Calculated properties

When unstrained CuSiO3 (dehydrated dioptase, R-3) is measured, the band gap is 3.52 eV (powder, 300 K, UV-VIS reflectance). Within vdW-DF-C09, CuSiO3 in Pmma (+0.5% biaxial strain in the (001) plane) (remark: not the ground state; doubtful: the gap is so narrow that the bands may be crossed or inverted) is found to have a calculated band gap of 0.13 eV.
CaCd2Ga2N4 in Cm was studied in DD-PBE0+SOC, where its calculated band gap equals 1.01 eV.
Mg2Zn2SSe3 in P3m1 was studied in HSE06 hybrid DFT, where its calculated band gap equals 2.65 eV.
Within DFT-LDA, Ba2NiHg in R3m is found to have a calculated band gap of 0.00 eV.
Sr2ScSbO6 in I4/m was studied in DD-r²SCANH, where its calculated band gap equals 6.88 eV.
Within BEEF-vdW, Ba2Au3Pb in Pmm2 is found to have a calculated band gap of 0.00 eV.
CsRbSn2Br6 in R32 was studied in GW (G₀W₀@PBEsol), where its calculated band gap equals 1.61 eV.
HfSnS4 in P-3m1 (+1% biaxial strain in the (0001) plane) was studied in TASK, where its calculated band gap equals 1.85 eV.
Within r²SCAN+D3(BJ), LaBr2 in R3m (+1.2% biaxial strain in the (0001) plane) is found to have a calculated band gap of 0.00 eV.
InGaBP3 in P3m1 (-2% uniaxial strain along [0001]) was studied in AM05 (remark: doubtful: the gap is so narrow that the bands may be crossed or inverted), where its calculated band gap equals 0.14 eV.
In experiments on CdO (Fm-3m), the optical gap is 2.29 eV (polycrystal, direct, Burstein-shifted, electron concentration 0.9 to 1.6e20 cm-3, photocurrent quantum yield spectra). Within HSE06 hybrid DFT, wurtzite CdO in P63mc is found to have a calculated band gap of 1.13 eV.
La2NiZnB in P4/mmm was studied in HSE06 hybrid DFT, where its calculated band gap equals 0.00 eV.
Experimentally, La2O3 (hexagonal, P-3m1) has a band gap of 5.8 eV. Within HSE06 hybrid DFT, La2O3 in Pbcn is found to have a calculated band gap of 5.43 eV.
Ca3IrC4 in C2/m was studied in HSE06 hybrid DFT, where its calculated band gap equals 0.00 eV.
Within PBEsol+D3, Na2InGaH4 in Amm2 (+0.8% uniaxial strain along [001]) is found to have a calculated band gap of 0.97 eV.
BaAuZn2 in R-3m was studied in OFR2, where its calculated band gap equals 0.00 eV.
Experiment gives ScYO3 (phase not stated) a band gap of 5.8 eV (film, co-sputtered on Ge). Within GW (G₀W₀@r²SCAN), ScYO3 in R-3 is found to have a calculated band gap of 6.54 eV.
Measurements on unstrained BeS (F-43m) find a band gap of 5.5 eV. Within DD-r²SCANH, zinc-blende BeS (-1.5% biaxial strain in the (001) plane) is found to have a calculated band gap of 4.51 eV.
Within HSE06+SOC, ZrVI6 in P-31m (at 8 GPa) (remark: not the ground state) is found to have a calculated band gap of 0.00 eV.
Within GW (G₀W₀@r²SCAN), CaGe3S4 in Pm (+1.2% biaxial strain in the (010) plane) is found to have a calculated band gap of 1.13 eV.
Zr2TiC in P-6m2 was studied in HISS, where its calculated band gap equals 0.00 eV.
In experiments on CaAl2S4 (Fddd), the band gap is 4.83 eV (single crystal, 13 K, optical absorption). Within HISS, CaAl2S4 in Cccm is found to have a calculated band gap of 5.35 eV.
RhPt2Zn in I-4m2 was studied in PBEsol+DMFT, where its calculated band gap equals 0.00 eV.
Within BEEF-vdW, Sc2FeRuIn2 in Amm2 (remark: doubtful: so small a gap may close between the k-points) is found to have a calculated band gap of 0.04 eV.